N$_{2}$ScY(010) surface in C2/m, #12, 6.6 Å thin film | GGA-PBEsol | calculated smallest direct gap: 1.056 eV
iridium monosilicide(001) surface in P2$_{1}$3, #198, 4.7 Å thin film | HSE (remark: doubtful: the step to a band edge, which was taken from another method's bands, may not hold here) | calculated smallest direct gap: 0.637 eV
zirconium dioxide in P4$_{2}$/nmc, #137 | HSE06@PBE | calculated smallest direct gap: 6.187 eV; vs measured: ZrO2 (tetragonal, P42/nmc): smallest direct gap 5.87 eV (film, nanostructure, 5 nm layers in Al2O3 nanolaminate, Al2O3 absorption subtracted, optical transmission and reflection)
FeSi-type RuSi in P213 | RPBE | calculated smallest direct gap: 0.328 eV; vs measured: band gap 0.31 eV (activated resistivity)
Ca$_{2}$F$_{6}$Pb in P$\bar{3}$m1, #164 | PBE0@PBE | calculated smallest direct gap: 7.037 eV
alpha-cristobalite-like carbon dioxide(100) surface in P4$_{1}$2$_{1}$2, #92, 8.2 Å thin film | GGA-PBEsol | calculated smallest direct gap: 5.087 eV
As$_{4}$Sr$_{3}$(010) surface in Fdd2, #43, 8.9 Å thin film | HSE06@PBE | calculated smallest direct gap: 1.365 eV
hexagonal antiperovskite Ba$_{3}$BiN | AM05 | calculated smallest direct gap: 0.585 eV
chalcopyrite magnesium silicon nitride(110) surface, 6.5 Å thin film | PW91 | calculated smallest direct gap: 2.629 eV; vs measured: MgSiN2 (Pna21): smallest direct gap 6.35 eV (film, optical transmittance)
GeAsSe in Pnna, sheet, 2 layers | HSEsol | calculated smallest direct gap: 2.563 eV
Al5AsSb4 in R3m | r²SCAN+D3(BJ) | calculated smallest direct gap: 0.801 eV
HfO$_{4}$Sn(100) surface in Cmmm, #65, 10.2 Å thin film | HSE06@PBE | calculated smallest direct gap: 2.933 eV
iron diboride in Pnma, #62 | GGA-PBEsol | calculated smallest direct gap: 0.606 eV
wurtzite gallium phosphide(11$\bar{2}$0) surface, 7.7 Å thin film | RPBE+D3 | calculated smallest direct gap: 2.026 eV; vs measured: GaP (wurtzite, P63mc): band gap 2.13 eV (nanostructure, 4 K)
titanium dioxide(001) surface in Pnma, #62, 4.5 Å thin film | GGA-PBE | calculated smallest direct gap: 2.247 eV; vs measured: bulk TiO2 (anatase, I41/amd): smallest direct gap 3.5 eV
In2GaAs3 in I-4m2, (100) surface, 8.4 Å film | GGA-PBEsol | calculated smallest direct gap: 0.816 eV
Cd$_{2}$MgTe$_{3}$(010) surface in Imm2, #44, 13.7 Å thin film | HSE06@PBE | calculated smallest direct gap: 2.349 eV
bismuth oxyselenide in I4/mmm, #139 | GGA-PBE | calculated smallest direct gap: 1.311 eV
Ge5SSe2Te2 in Cm, (010) surface, 6.0 Å film | HSEsol (remark: doubtful: the cell's symmetry or starting geometry may have kept it from a lower structure) | calculated smallest direct gap: 1.024 eV
hexagonal GaInO$_{3}$(10$\bar{1}$0) surface in P6$_{3}$/mmc, #194, 11.5 Å thin film | HSE06@PBE | calculated smallest direct gap: 2.687 eV; vs measured: bulk GaInO3 (β-Ga2O3 type, C2/m): band gap 3.3 eV (approximate)
ordered Hf$_{0.5}$Zr$_{0.5}$S$_{2}$ in C2/m, #12, sheet, 2-layer stack | PBE+D3(BJ) | calculated smallest direct gap: 1.027 eV
thortveitite-type Cd2As2O7 in C2/m, (110) surface, 16.4 Å film | LDA | calculated smallest direct gap: 1.992 eV
LiSbSe2 in Cm, (010) surface, 8.6 Å film | GGA-PBE | calculated smallest direct gap: 0.431 eV
LiGaGe-type lithium zinc antimonide | HSE06@PBE | calculated smallest direct gap: 0.941 eV